First-principles data

According to M08-HX, ordered InP₀.₅As₀.₂₅Sb₀.₂₅ (No. 111) has a calculated lowest direct band-gap energy E_dir of 2.540 eV.
At the r2SCAN+rVV10 level, SnAuSb (No. 31) shows an enthalpy of formation of -0.10 eV/atom.
According to rVV10, CdYNS (No. 166) (cell parameters taken from YZnNS) (remark: without LO-TO splitting) has a maximum zone-center phonon frequency (no LO-TO splitting) of 349 cm-1.
According to GW (G0W0@HSE06), ordered BeTe₀.₂₅Se₀.₇₅ (No. 38) has a calculated bandgap of 3.71 eV.
At the r2SCAN meta-GGA level, ordered PbSnS₀.₅Se₁.₅ (No. 25) shows a cell parameter a of 4.253 Å, a lattice parameter b of 6.083 Å, a lattice parameter c of 8.653 Å, a density ρ of 6.830 g/cm^3, a nearest-neighbor distance averaged over all atoms of 2.912 Å and a shortest center-to-vertex distance in the Se coordination polyhedron of 2.924 Å.
According to HSE06 hybrid DFT, La₂CdSiO₆ (No. 148) has a lowest zone-centre optic mode frequency (negative when imaginary) of 94.43 cm-1.
Measurements on unstrained ZnGeAs2 (I-42d) find a band gap of 1.15 eV. According to HSE06 hybrid DFT, chalcopyrite ZnGeAs2 (I-42d) (+2.4% biaxial strain in the (110) plane) has a calculated lowest direct band-gap energy E_dir of 0.657 eV, an energy relative to the unstrained structure of 11.87 meV/atom and an average in-plane normal stress (+ tensile, − compressive) of 3.377 GPa.
At the DFT (PBEsol) level, Pb₃SSe₂ (No. 15) shows a VRH shear modulus G of 30.68 GPa, an E_VRH of 77.69 GPa, a Poisson's ratio (Voigt–Reuss–Hill average) of 0.266, a vL (polycrystal) of 3.433 km s⁻¹ and a transverse sound velocity vt of the polycrystalline aggregate of 1.939 km s⁻¹.
According to WC, CuBa₂ (No. 139) (cell parameters taken from Ba₂Ag) has a density of states within about 0.2 eV of the Fermi energy of 1.082 states/eV per atom and a Fermi velocity averaged over the Fermi surface of 3.475 10⁵ m/s.
At the HSE06 hybrid DFT level, SrAu2Ga (R-3m) shows an average volume per atom of 24.2 A^3/atom.
At the HSE06 hybrid DFT level, LiBC₄N₄ (No. 215) shows an average volume per atom of 16.7 A^3/atom.
At the HSE06 hybrid DFT level, Cu2HgSiSe4 (I-42m) (-1.5% biaxial strain in the (001) plane) shows a calculated lowest direct band-gap energy E_dir of 1.118 eV, an energy relative to the unstrained structure of 2.485 meV/atom and an average in-plane normal stress (+ tensile, − compressive) of -1.179 GPa.
At the DFT (PBEsol) level, orthorhombic Bi₂SiO₅ (No. 36) (+2.4% [001]/[010] shear strain) (remark: without LO-TO splitting) shows a maximum zone-center phonon frequency (no LO-TO splitting) of 1007 cm-1.
According to PET-OMat-S (machine-learned potential), B₆PAs₃Sb₂ (No. 156) has a lowest zone-centre optic mode frequency (negative when imaginary) of 64.72 cm-1, an average lattice thermal conductivity at 300 K of 180.0 W/m·K, a κL (⊥ c, 300 K) of 237.4 W/m·K, a c-axis lattice thermal conductivity at 300 K of 65.28 W/m·K and a lattice thermal conductivity (κxx + κyy + κzz)/3 at 300 K with one isotope per element of 204.0 W/m·K.
According to HSE06 hybrid DFT, Ag2CuSiTe4 (I-42m) (+2% uniaxial strain along [001]) has a density of states within about 0.2 eV of the Fermi energy of 0.399 states/eV per atom, an energy relative to the unstrained structure of 1.042 meV/atom and a uniaxial tensile stress (negative in compression) of 0.632 GPa.
Experimentally, InCuS2 (I-42d) has an electron mass of 0.16 m_e. At the HISS level, CuAu-type InCuS₂ shows an effective mass of electrons of 0.18 m_e.
According to PET-OMAD-S (machine-learned potential), MnTa (No. 221) has a compression modulus of 237 GPa.
According to r2SCAN+rVV10, Al₃PtNb₂ (No. 65) ((001) in-plane biaxial strain of +1%) has a density of states within about 0.2 eV of the Fermi energy of 0.371 states/eV per atom.
According to DD-RSH-CAM, SrRa₃S₄ (No. 65) has a calculated lowest direct band-gap energy E_dir of 4.039 eV.
At the PET-MAD-S 1.6 (machine-learned potential) level, ε-TiO ((101̄0) in-plane biaxial strain of -1.6%) (remark: without LO-TO splitting) shows a maximum zone-center phonon frequency (no LO-TO splitting) of 607 cm-1.
According to r2SCAN meta-GGA, Al₂GaBN₄ (No. 121) (P = 3 GPa) has a ΔV/V of -1.208 %.
According to r2SCAN meta-GGA, Y3Ni2Cu (P4/mmm) has a calculated bandgap of 0.00 eV.
Measurements on SrAl0.5Ta0.5O3 (alloy, cubic perovskite, Fm-3m) find a static permittivity of 11.8 (90 K, at 10 kHz). At the DFT (PBEsol) level, TaAlSr₂O₆ (No. 148) shows a static k value of 25.5.
At the HSE06 hybrid DFT level, Ni₃Co (No. 166) (remark: doubtful: the cells may be in different spin or electronic states, so their differences needn't come from the stated change) shows an average volume per atom of 11.2 A^3/atom.